DFT-PBEsol predicts that VTiSi (space group F4̄3m, No. 216) (remark: without LO-TO splitting) has an ω_max(Γ) of 322 cm-1.
DFT-PBEsol predicts that Hf₄C₃N (space group Cmmm, No. 65) has an E_form of -1.3 eV atom⁻¹.
MACE-MPA-0 (machine-learned potential) predicts that a 2D form of HfSe₃ (on the lattice of HfTe3) (remark: without LO-TO splitting) has an ω_max(Γ) of 261 cm-1.
DFT-r2SCAN gives Ti3Ru2Al3 (space group Pmm2) (+0.8% uniaxial strain along [100]) a mean density of states in a window of roughly ±0.2 eV centred on EF of 0.597 states/eV per atom, a spin polarization P close to the Fermi level of 2.37 % and a largest local magnetic moment (spin contribution) of 0.822 μB.
DFT (LDA) predicts that GaAlAsSb (space group P3m1, No. 156) has an E_form of -0.2 eV atom⁻¹.
DFT (LDA) predicts that BaCuF4 (space group Cmc21) (remark: doubtful: this method may have relaxed the cell to another structure than the given one) has a volume of 13 A^3/atom. In experiments on BaCuF4 (Cmc21), the volume is 14.46 Å³/atom (diffraction).
revTPSS gives In₂PAs (space group P4̄m2, No. 115) (+2.4% biaxial strain in the (001) plane) (remark: without LO-TO splitting) an ω_max(Γ) of 283 cm-1.
DFT-PBE gives NiSi₂ (space group I4/mmm, No. 139) an E_form of 0.0 eV atom⁻¹. In the lab, NiSi2 (Fm-3m) shows a formation enthalpy of -20.85 kcal/mol, or -0.3014 eV/atom (298 K).
PET-OMat-S (machine-learned potential) predicts that HfTiO₄ (space group C2/m, No. 12) (+3% biaxial strain in the (010) plane) has a ΔE vs. the undeformed cell of 21.64 meV/atom and an average of the two in-plane principal stresses (tension taken as positive) of 8.156 GPa.
DFT (LDA) predicts that a 2D form of ZnPbCl₆ has a theoretical band-gap energy of 1.7 eV.
DFT-PBE gives YScSi₂O₇ (space group C2, No. 5) (-1.5% biaxial strain in the (001) plane) a volume of 12 A^3/atom.
MACE-MPA-0+D3(BJ) (machine-learned potential) gives InGaSSe (space group R3m, No. 160) (+1.6% biaxial strain in the (0001) plane) a ΔE vs. the undeformed cell of 4.442 meV/atom and an average of the two in-plane principal stresses (tension taken as positive) of 1.648 GPa.
PBE+U gives Cs₂LiV₃F₁₂ (space group R3̄m, No. 166) a unit-cell parameter a of 7.537 Å and a c-axis lattice parameter of 18.11 Å.
PW91 predicts that a 2D form of InSbSeTe₂ (remark: doubtful) has a hole effective mass (harmonic mean over directions) of 0.396 m_0.
DFT-PBEsol predicts that L12 Pt₃Fe (space group Pm3̄m, No. 221) has a wavenumber of the lowest-lying optical phonon at the Brillouin zone centre (negative if imaginary) of 109.6 cm-1.
DFT-PBE predicts that Na₂Bi₂S₃Se (space group Imm2, No. 44) (+1.6% uniaxial strain along [001]) has a ΔE vs. the undeformed cell of 0.756 meV/atom and a stress along the uniaxial loading direction (positive for tension) of 0.648 GPa.